Lattice constant c: theory against experiment

### Bi4GeTe7 (P-3m1)
| source | value | notes |
|---|---|---|
| measured | 23.91 Å | trigonal |
| measured | 24.11 Å | GeSb4Te7 type, trigonal |
| measured | 23.925 Å | hexagonal |
| measured | 23.939 Å | 300 K, powder XRD |
| hybrid DFT (HSE06) | 25.28 Å | calculated |
| DFT (PBEsol) | 23.68 Å | calculated |
| DFT (LDA) | 23.37 Å | calculated |
| OFR2 | 24.23 Å | calculated |
| DFT (PBE) | 24.92 Å | calculated |
| DFT (r2SCAN) | 25.08 Å | calculated |
| r2SCANh | 25.22 Å | calculated |
| rVV10 | 24.24 Å | calculated |

### Mg2NdNi9 (R-3m)
| source | value | notes |
|---|---|---|
| measured | 23.842 Å | - |
| DFT (PBE) | 23.63 Å | calculated |

### NbSe2 (P63/mmc)
| source | value | notes |
|---|---|---|
| measured | 25.24 Å | 4H, phase reported at Nb excess x 0.05-0.17 |
| rVV10 | 25.25 Å | calculated |
| PBE+D3(BJ) | 24.25 Å | calculated |
| rev-vdW-DF2 | 24.93 Å | calculated |
| r2SCAN+rVV10 | 25.1 Å | calculated |
| r2SCAN+D3(BJ) | 24.98 Å | calculated |

### paramelaconite (Cu4O3)
| source | value | notes |
|---|---|---|
| measured | 9.932 Å | diffraction |
| measured | 9.93 Å | paramelaconite, tetragonal |
| HSEsol | 9.78 Å | calculated |
| DFT (PBEsol) | 9.755 Å | calculated |
| hybrid DFT (HSE06) | 9.865 Å | calculated |
| r2SCANh | 9.849 Å | calculated |
| DFT (r2SCAN) | 9.846 Å | calculated |
| DFT (PBE) | 9.856 Å | calculated |
| PBE0 | 9.865 Å | calculated |
| DFT (LDA) | 9.637 Å | calculated |

### NaZnAs (P4/nmm)
| source | value | notes |
|---|---|---|
| measured | 7.088 Å | C38 |
| DFT (PBEsol) | 7.051 Å | calculated |
| DFT (r2SCAN) | 7.03 Å | calculated |

### U2Ir2In (P4/mbm)
| source | value | notes |
|---|---|---|
| measured | 3.582 Å | X-ray diffraction |
| DFT (PBEsol) | 3.457 Å | calculated |

### Zr5Al4 (P63/mcm)
| source | value | notes |
|---|---|---|
| measured | 5.81 Å | - |
| measured | 5.775 Å | hexagonal Ti5Ga4-type, 300 K, powder XRD |
| DFT (r2SCAN) | 5.792 Å | calculated |

### Na6ZnSe4 (P63mc)
| source | value | notes |
|---|---|---|
| measured | 7.154 Å | 300 K, powder XRD |
| DFT (PBEsol) | 7.094 Å | calculated |
| DFT (r2SCAN) | 7.143 Å | calculated |

### RbNiP3O9 (R3)
| source | value | notes |
|---|---|---|
| measured | 7.138 Å | rhombohedral |
| DFT (PBE) | 7.258 Å | calculated |

### Rb3Bi (P63/mmc)
| source | value | notes |
|---|---|---|
| measured | 11.46 Å | Na3As type, low-temperature phase, below 503 K |
| DFT (PBE) | 11.59 Å | calculated |

### Ti (P6/mmm)
| source | value | notes |
|---|---|---|
| measured | 2.813 Å | ω, hP2, metastable, decompressed |
| measured | 2.825 Å | 5.7 K, X-ray diffraction |
| DFT (r2SCAN) | 2.825 Å | calculated |
| DFT (PBEsol) | 2.799 Å | calculated |
| DFT (LDA) | 2.769 Å | calculated |
| DFT (PBE) | 2.831 Å | calculated |

### Ba3Ga3Si2NbO14 (P321)
| source | value | notes |
|---|---|---|
| measured | 5.194 Å | single crystal, 296 K, single-crystal X-ray diffraction |
| DFT (PBEsol) | 5.182 Å | calculated |
| DFT (r2SCAN) | 5.2 Å | calculated |

### AgLuO2 (R-3m)
| source | value | notes |
|---|---|---|
| measured | 18.588 Å | powder XRD |
| DFT (PBE) | 16.97 Å | calculated |

### Er2Ni2Sn (P4/mbm)
| source | value | notes |
|---|---|---|
| measured | 3.643 Å | X-ray diffraction |
| DFT (PBE) | 3.617 Å | calculated |

### H2CoO2 (P-3m1)
| source | value | notes |
|---|---|---|
| measured | 4.64 Å | β, CdI2 type, X-ray diffraction |
| measured | 4.66 Å | β, C6 type |
| measured | 4.609 Å | CdI2 type |
| measured | 4.7 Å | CdI2 type |
| rev-vdW-DF2 | 4.583 Å | calculated |
| r2SCAN+rVV10 | 4.512 Å | calculated |

### Y2BiO2 (I4/mmm)
| source | value | notes |
|---|---|---|
| measured | 13.264 Å | ThCr2Si2 type, polycrystal, nominal O content x = 1.6, excess interstitial O, powder XRD Rietveld |
| measured | 13.25 Å | powder |
| measured | 13.262 Å | ThCr2Si2 type, polycrystal, post-oxidized with Y2O3, excess O incorporated, powder XRD Rietveld |
| DFT (r2SCAN) | 13.49 Å | calculated |
| DFT (PBEsol) | 13.35 Å | calculated |
| DFT (PBE) | 13.58 Å | calculated |